We ran PET-MAD-S 1.6 (machine-learned potential) on hexagonal V3C2Si (space group P63/mmc) and found that its atomic volume is 10.5 Å3/atom. When tetragonal AgCd2BO4 (space group I-42m) is calculated with HSE12, the theoretical electronic band gap is 1.89 eV. When tetragonal WO3 (space group P4/nmm) (+4.5% shear strain between [001] and [110]) is calculated with PET-OMat-S (machine-learned potential), the lowest optical phonon frequency at Γ (imaginary shown as negative) is -31.80 cm-1. When NaBaSF (space group P4/nmm) is calculated with CAM-B3LYP, the theoretical minimum vertical band gap is 7.312 eV. When tetragonal Ba3PtO4 (space group I4/mmm) (-0.5% biaxial strain in the (001) plane) is calculated with DFT (PBEsol), the average high-frequency dielectric constant is 5.688, the long-wavelength index of refraction (isotropic average) is 2.385 and the birefringence Δn (n_e − n_o) is -0.240. When trigonal CuGaSe2 (space group P3m1) is calculated with r2SCAN+SOC, the atomic volume is 22.1 Å3/atom. When CuGaSe2 (I-42d) is measured, the volume is 21.76 Å³/atom (293 K, diffraction). We ran DFT (PBEsol) on tetragonal YRu2GeSi (space group I4mm) (+2% biaxial strain in the (001) plane) and found that its atomic volume is 17.1 Å3/atom. We ran DFT (PBEsol) on cubic KRbTe (space group F-43m) and found that its lowest optical phonon frequency at Γ (imaginary shown as negative) is 85.78 cm-1, its average high-frequency dielectric constant is 3.530, its long-wavelength index of refraction (isotropic average) is 1.879 and its birefringence Δn (n_e − n_o) is 0.000. When HfIrCuAl (space group F-43m) is calculated with DFT (PBEsol), the atomic volume is 15.1 Å3/atom. When tetragonal K2TeI4 (space group I4/mmm) is calculated with PET-MAD-S 1.6 (machine-learned potential) (remark: without LO-TO splitting), the maximum zone-center phonon frequency (no LO-TO splitting) is 138 cm-1. We ran DFT (LDA) on tetragonal NiSiP2 (space group P-4m2) and found that its enthalpy of formation is -0.32 eV per atom. When tetragonal MnSiAl (space group P42/mmc) is calculated with DFT (PBEsol), the incompressibility is 146 GPa.